L10 PtPd, +1.5% biaxial strain in the (001) plane by r²SCAN -> theoretical bandgap energy 0.00 eV
Ge1 Hf1 O4 [P-421m] by PBEsol -> elastic stiffness coefficient c13 155.9 GPa, elastic stiffness coefficient c33 477.3 GPa, elastic stiffness coefficient c44 117.1 GPa, Poisson's ratio from the Hill-averaged bulk and shear moduli 0.279, aggregate compressional wave velocity V_P 6.861 km/s, S-wave velocity of the polycrystalline material 3.799 km/s
O6 Pb1 Sn2 Sr1 [P4/mmm] by PBEsol (remark: without LO-TO splitting) -> maximum zone-center phonon frequency (no LO-TO splitting) 738 cm⁻¹
In1 La3 Si1 [Pm-3m] by WC -> near-Fermi-level density of states (DOS, window half-width ≈ 0.2 eV) 1.122 states/eV per atom
zincblende Si0.5Ge0.5 by GFN1-xTB (tight binding) -> cell volume per atom 23.1 Å³ per atom
AlInO3 [R3c], -3% uniaxial strain along [11-20] by LDA -> strain energy E_s 8.759 meV atom⁻¹, uniaxial stress σ (positive in tension) -9.319 GPa
wurtzite LiBr by PBEsol -> crystallographic density D_x 2.945 g cm⁻³, mean nearest-neighbour distance 2.514 Å, length of lattice vector a 4.134 Å, lattice parameter c 6.616 Å, average distance from the Br site to its 4 nearest neighbors 2.515 Å [observed: LiBr (rock-salt, Fm-3m): density 3.46 g/cm³]
Cu2InGaO4 [P-3m1], on the lattice of Cu2InAlO4 by rSCAN -> theoretical bandgap energy 0.72 eV
Ag1 Cs1 F2 [P4/mmm] by PBE -> heat of formation -1.62 eV/atom
vacancy-ordered double perovskite Rb2TiCl6 by LDA -> cell volume per atom 24.2 Å³ per atom [observed: volume 27.13 Å³/atom (diffraction)]
Ge1 Ni1 Pt1 [P3m1] by PET-OMat-S (machine-learned potential) -> heat of formation -0.28 eV/atom
GeSi4C4Sn [Imm2], -3% biaxial strain in the (001) plane by PBEsol -> length of lattice vector a 3.173 Å, unit cell dimension b 3.175 Å, lattice parameter c 24.89 Å, crystallographic density D_x 4.657 g cm⁻³, mean nearest-neighbour distance 1.954 Å, shortest Sn–X distance (X in the first shell) 2.118 Å